rosiaite (PbSb2O6)
functional: DFT (r2SCAN)
a: 5.318 Å
unit-cell parameter c: 5.409 Å
measured: a = 5.301, c = 5.379 Å (diffraction)